DFT results

Ba3N4 in Immm | r2SCAN+rVV10 | theoretical band gap: 0.00 eV
silver iodide (AgI) in P63/mmc | r2SCAN+D4 | theoretical band gap: 1.50 eV; vs experiment: AgI (phase not stated): band gap 2.8 eV (direct)
KSnClF2 in P21/m | DFT-HSE06 | theoretical band gap: 3.46 eV
TcO3F in P-421m | r2SCAN+rVV10 | theoretical band gap: 2.59 eV
potassium lithium hafnium telluride (KLiHfTe3) in Pnma | DFT-r2SCAN | theoretical band gap: 0.79 eV
paraelectric barium aluminate | DFT-HSE06 | theoretical band gap: 5.60 eV; vs experiment: BaAl2O4 (P63): optical gap 6.5 eV (roughly, at 10 K, by ultraviolet excitation spectroscopy, on a powder)
CsInSBr2 in Cmce | r2SCAN+rVV10 | theoretical band gap: 3.00 eV
sodium thallium sulfide (NaTlS) in P4/nmm | DFT-HSE06 | theoretical band gap: 1.90 eV
LuZnPO in P4/nmm | DFT-HSE06 | theoretical band gap: 1.96 eV
lanthanum zirconium bismuth antimonide (La3ZrBi2Sb3) in P63/mcm | r2SCAN+rVV10 | theoretical band gap: 0.00 eV
magnesium tungsten oxide (Mg3WO6) in R3 | DFT-HSE06 | theoretical band gap: 4.85 eV
sodium tellurite (Na2TeO3) in P21/c | rev-vdW-DF2 | theoretical band gap: 3.14 eV
Mg4ScO4N in I4/mmm, start: HSE06 | GW (G0W0 from HSE06) | theoretical band gap: 2.99 eV
ordered Hf0.5Zr0.5OSe in R3 | DFT-HSE06 | theoretical band gap: 3.10 eV
hafnium tantalum germanide (Hf2TaGe2) in P4/mbm | DFT-r2SCAN | theoretical band gap: 0.00 eV
potassium cyanate (KOCN) in R3m | DFT-HSE06 | theoretical band gap: 5.80 eV
scandium osmium carbide (Sc2Os6C) in Fm-3m | DFT (LDA) | theoretical band gap: 0.00 eV
Ga2AsSeI in Pmn21 | DFT-HSE06 | theoretical band gap: 1.56 eV
Y3Ge2S3 in I4/mmm | r2SCAN+rVV10 | theoretical band gap: 0.00 eV
potassium thallium tungsten oxide (KTlWO4) in Pnma | DFT-HSE06 | theoretical band gap: 5.08 eV
beta-SnSe in Cmcm | HSE06 with spin-orbit coupling | theoretical band gap: 0.53 eV; vs experiment: SnSe (Pnma): band gap 0.9 eV (indirect)
MoSeS in R3m | HSE06+D3 | theoretical band gap: 1.12 eV; vs experiment: MoSeS (P3m1): optical gap 1.78 eV (film, 1 layer, 0 K, photoluminescence of the neutral exciton)
hafnium rhenium nitride (HfRe2N) in I4/mmm | DFT-r2SCAN | theoretical band gap: 0.00 eV
sodium magnesium fluoride (Na2MgF4) in I4/mmm | DD-r2SCANH | theoretical band gap: 12.59 eV